DFT results

[r2SCAN+rVV10] NaTaSeS [P63mc, no. 186]: energy of formation = -1.24 eV per atom
[r2SCAN] Sr2Sc7Hf2In3C3O2 [P4mm, no. 99]: energy of formation = -1.22 eV per atom
[r2SCAN+rVV10] CdHfO3·H2O [Amm2]: energy of formation = -2.11 eV per atom
[r2SCAN] MgCu2Be3 [P6/mmm]: energy of formation = -0.07 eV per atom
[r2SCAN] MgIn14TcO24 [P-1, no. 2]: energy of formation = -1.88 eV per atom
[r2SCAN] TlGaO3 [Pnma, no. 62]: energy of formation = -1.40 eV per atom
[LDA] PtHg2 [P-62m, no. 189]: energy of formation = 0.02 eV per atom [expt.: PtHg2 (P4/mmm): formation enthalpy = -5.5 kcal/mol]
[r2SCAN] ordered CsIn0.5Ga0.5F3 [Fm-3m, no. 225]: energy of formation = -2.79 eV per atom
[r2SCAN+rVV10] CsSc3Zr4N8 [R-3m, no. 166]: energy of formation = -1.92 eV per atom
[r2SCANh] Ca16La7BeSb8O48 [P1, no. 1]: energy of formation = -2.79 eV per atom
[PBEsol] pyrochlore La2Hf2O7 [Fd-3m]: energy of formation = -3.60 eV per atom
[r2SCAN] TlGd4Al3Ta2O16 [P21/c, no. 14]: energy of formation = -3.33 eV per atom
[HSE06] Tl3NbO4 [Pmn21, no. 31]: energy of formation = -1.56 eV per atom
[r2SCAN+rVV10] RaSnO3 [P63/mmc, no. 194]: energy of formation = -2.42 eV per atom
[r2SCAN] D024 HfPd3 [P63/mmc, no. 194]: energy of formation = -0.88 eV per atom [expt.: formation enthalpy = -354 kJ/mol]
[r2SCAN] CsPd4S2 [Cmmm]: energy of formation = -0.53 eV per atom
[HSE06] Cu2NiSn [Pmn21]: energy of formation = -0.10 eV per atom [expt.: Cu2NiSn (alloy, Fm-3m): formation enthalpy = -56.39 kJ/mol (298 K, tin solution drop calorimetry)]
[LDA] V2Re [I4/mmm, no. 139]: energy of formation = -0.34 eV per atom
[r2SCAN] Zr [P6/mmm, no. 191], spin-paired calculation: energy of formation = 0.25 eV per atom
[r2SCAN+rVV10] AgCSO3F3 [R-3, no. 148]: energy of formation = -1.35 eV per atom
[r2SCAN+D4] hexagonal graphite (C): energy of formation = 0.00 eV per atom [expt.: C (diamond, Fd-3m): formation enthalpy = 0.0197 eV/atom (from graphite)]
[r2SCAN] Na2LiPd2 [I4/mmm, no. 139]: energy of formation = -0.15 eV per atom
[r2SCAN] Ba4Sc3TcO12 [Cmmm, no. 65]: energy of formation = -3.10 eV per atom
[r2SCAN] Ti2WSi6 [P6222]: energy of formation = -0.47 eV per atom
[r2SCAN+rVV10] GaSb2S4Cl [P21/m, no. 11]: energy of formation = -0.57 eV per atom
[r2SCAN+rVV10] orpiment (As2S3): energy of formation = -0.17 eV per atom [expt.: formation enthalpy = -88.7 kJ/mol (orpiment, single crystal, 298 K)]
[r2SCAN] GaAsO4 [C2221]: energy of formation = -1.64 eV per atom [expt.: GaAsO4 (P3121): formation enthalpy = -240.6 kcal/mol (298 K)]
[r2SCAN] MgPd2As [Pnma]: energy of formation = -0.58 eV per atom
[r2SCAN+rVV10] Cu2ZnSiS4 [I-42m, no. 121]: energy of formation = -0.68 eV per atom
[r2SCAN] Nb6O [Fddd]: energy of formation = -0.62 eV per atom
[r2SCAN] Ag4AuRu3(SO4)8 [P-1, no. 2]: energy of formation = -1.10 eV per atom
[r2SCAN] Mn4SiBi2 [I4/mcm, no. 140]: energy of formation = -0.04 eV per atom